Compound & Space group & Theory & Remark & Predicted lowest Ce³⁺ 4f → 5d excitation energy [eV] \\
\hline
YScSi$_{2}$O$_{7}$ & C2, no. 5 & r2SCAN+U ΔSCF, scaled to measurement & - & 3.47 \\
zircon-type lutetium(III) phosphate & I4$_{1}$/amd, no. 141 & r2SCAN+U ΔSCF, scaled to measurement & - & 3.90 \\
CaMgS2 & R-3m & r2SCAN+U ΔSCF, scaled to measurement & - & 2.69 \\
Ca5ZnO6 & C2/m & r2SCAN+U ΔSCF, scaled to measurement & - & 2.47 \\
Ac$_{3}$Al$_{5}$O$_{12}$ & Ia-3d, no. 230 & r2SCAN+U ΔSCF, scaled to measurement & - & 2.49 \\
Ba$_{2}$Zr$_{2}$Si$_{3}$O$_{12}$ & P2$_{1}$3, no. 198 & r2SCAN+U ΔSCF, scaled to measurement & in a strongly distorted host & 4.13 \\
Y6Al2SiS14 & P3 & r2SCAN+U ΔSCF, scaled to measurement & - & 2.75 \\
Sr$_{2}$La$_{2}$O$_{5}$ & Cmce, no. 64 & r2SCAN+U ΔSCF, scaled to measurement & - & 2.56 \\
Ba$_{4}$HfO$_{6}$ & R-3c, no. 167 & r2SCAN+U ΔSCF, scaled to measurement & - & 2.28 \\
SrAs$_{2}$O$_{6}$ & P-31m, no. 162 & r2SCAN+U ΔSCF, scaled to measurement & - & 3.76 \\
grossular (Ca$_{3}$Al$_{2}$Si$_{3}$O$_{12}$) & - & PBEsol ΔSCF, scaled to measurement & - & 2.65 \\
Ca$_{2}$PN$_{3}$ & Cmce, no. 64 & PBEsol ΔSCF, scaled to measurement & - & 2.31 \\
Ca$_{5}$Al$_{6}$O$_{14}$ (C5A3) & Cmc2$_{1}$, no. 36 & r2SCAN+U ΔSCF, scaled to measurement & - & 3.53 \\
Ca$_{2}$PI & R-3m, no. 166 & r2SCAN+U ΔSCF, scaled to measurement & - & 2.36 \\
BaLa$_{2}$ZnO$_{5}$ & I4/mcm, no. 140 & PBEsol ΔSCF, scaled to measurement & - & 2.71 \\
K$_{5}$La$_{4}$Si$_{4}$O$_{16}$F & I-4, no. 82 & r2SCAN+U ΔSCF, scaled to measurement & - & 3.99 \\